Simulation summary

Compound	Space group	Case	observed	Functional	Computed E_gap [eV]
InAlPSb	R3m, no. 160	(11-20) surface, 6.4-Å-thick slab	-	PBEsol+D3(BJ)	0.43
vacancy-ordered double perovskite potassium hexachlorotitanate	-	-	-	HSE03	3.13
Bi2Te3	R-3m	sheet, 1 layer	Bi2Te3 (rhombohedral tetradymite, R-3m): band gap = 0.14 eV (film, 10 layers, 300 K, ARPES)	HSE06@PBE	1.50
Ga5AlN6	P31m, no. 157	(10-10) surface, 14.3-Å-thick slab	-	r2SCAN meta-GGA	2.48